{"compound": "FeSi-type OsSi", "space_group": "P213", "method": "MS2", "heat of formation [eV/atom]": -0.2, "observed": "formation enthalpy -65.2 kJ/mol, or -0.338 eV/atom (298 K)"}
{"compound": "InSb2Se4Br", "space_group": "C2/m", "method": "rev-vdW-DF2", "heat of formation [eV/atom]": -0.4}
{"compound": "half-Heusler HfPdSn", "method": "r2SCAN", "heat of formation [eV/atom]": -0.8}
{"compound": "Os2Si3", "space_group": "Pbcn", "method": "r2SCAN+D3", "heat of formation [eV/atom]": -0.5, "observed": "formation enthalpy -49.5 kcal/mol (298 K)"}
{"compound": "rutile CrO2", "space_group": "P42/mnm", "method": "PBE", "heat of formation [eV/atom]": -1.9, "observed": "formation enthalpy -582.8 kJ/mol (298 K)"}
{"compound": "pseudo-hollandite TlCr5Se8", "method": "PBE", "heat of formation [eV/atom]": -0.5}
{"compound": "hexagonal InGaO3", "space_group": "P63/mmc", "method": "LAK", "heat of formation [eV/atom]": -2.1}
{"compound": "BaFeF4", "space_group": "Cmc21", "method": "PBEsol", "heat of formation [eV/atom]": -2.9}
{"compound": "Cs2TeI6", "space_group": "Fm-3m", "method": "HSEsol", "heat of formation [eV/atom]": -0.9}
{"compound": "EuRu4Sb12", "space_group": "Im-3", "method": "r2SCAN, corrected for spin-orbit coupling", "heat of formation [eV/atom]": -0.4}
{"compound": "CsYHgSe3", "space_group": "Cmcm", "method": "PBEsol", "heat of formation [eV/atom]": -1.3}
{"compound": "α-MnS", "space_group": "Fm-3m", "method": "LDA", "heat of formation [eV/atom]": -0.3, "observed": "formation enthalpy -214 kJ/mol (298 K, thermochemical tables)"}
{"compound": "C15 YAl2", "method": "revTPSS", "heat of formation [eV/atom]": -0.6, "observed": "formation enthalpy -160.4 kJ/mol (Calvet calorimetry)"}
{"compound": "Ba2CoWO6", "space_group": "Fm-3m", "method": "r2SCANh", "heat of formation [eV/atom]": -2.7}
{"compound": "Magnéli phase V4O7", "method": "revTPSS", "heat of formation [eV/atom]": -2.4, "observed": "formation enthalpy -635 kcal/mol (298 K)"}
{"compound": "kyawthuite (BiSbO4)", "space_group": "C2/c", "method": "LDA", "heat of formation [eV/atom]": -1.7}
{"compound": "alpha-MnMoO4", "space_group": "C2/m", "method": "LDA", "remark": "it relaxed far from the starting structure", "heat of formation [eV/atom]": -2.0, "observed": "formation enthalpy -2.058 eV/atom (298 K, solution calorimetry)"}
{"compound": "NaSmP2S6", "space_group": "P21/c", "method": "r2SCAN", "heat of formation [eV/atom]": -1.1}
{"compound": "P-phase NaNbO3", "space_group": "Pbcm", "method": "r2SCAN+D4", "heat of formation [eV/atom]": -2.8, "observed": "formation enthalpy -1315.9 kJ/mol (298 K)"}
{"compound": "SrB4O7", "space_group": "Pmn21", "method": "HSE06", "heat of formation [eV/atom]": -2.7, "observed": "formation enthalpy -3332.6 kJ/mol, or -2.8783 eV/atom (orthorhombic, 298 K)"}
{"compound": "Rb3Nb2AsSe11", "space_group": "Cc", "method": "vdW-DF-cx", "heat of formation [eV/atom]": -0.7}
{"compound": "ReCl3", "space_group": "R-3m", "method": "PBEsol", "remark": "it relaxed far from the starting structure", "heat of formation [eV/atom]": -0.8, "observed": "formation enthalpy -264 kJ/mol (298 K)"}
{"compound": "stephanite (Ag5SbS4)", "method": "r2SCAN+D3", "heat of formation [eV/atom]": -0.2}
{"compound": "D019 YAl3", "method": "PBE", "heat of formation [eV/atom]": -0.4, "observed": "formation enthalpy -185.6 kJ/mol (Calvet calorimetry)"}